Computed values

| formula | space group | system | functional | result | lab value |
|---|---|---|---|---|---|
| hexagonal La₂O₂S | - | - | DFT-r2SCAN | E_form -3.47 eV/atom | formation enthalpy -1724 kJ/mol (powder, average of compiled experimental values) |
| MnSn2O5 | Cc | - | DFT-HSE06 | total magnetic moment per atom 0.00 μB per atom | - |
| CsZr2AlSiTe2 | I-4m2 | - | r²SCAN+rVV10 | volumetric mass density 5.78 g/cm^3; ΔE vs. competing phases 142 meV/atom; energy of cohesion 4.65 eV/atom; density of states at the Fermi level 0.32 per eV per atom | - |
| Ta₅Se₂ | I4/mmm, no. 139 | (001) face | r²SCAN+rVV10 | work function φ 3.89 eV | - |
| Li₂MgGeSe₄ | P2₁, no. 4 | - | r²SCAN+rVV10 | E_form -1.04 eV/atom | - |
| ZnGa₂GeAs₄ | P4̄2c, no. 112 | - | r²SCAN+rVV10 | average volume per atom 22.4 Å3/atom | - |
| InAs₃O₉ | P1̄, no. 2 | - | derived from HSE06, and from the study of self-trapping (r²SCAN, with the carrier's self-interaction removed), with any spin-orbit correction | computed energy gap, corrected for any spin-orbit coupling, minus the depth of the self-trapped hole (STH) state measured from the VBM 2.45 eV | - |
| LiPt₂Al | Fm3̄m, no. 225 | - | r²SCAN+rVV10 | total magnetic moment per atom 0.00 μB per atom | - |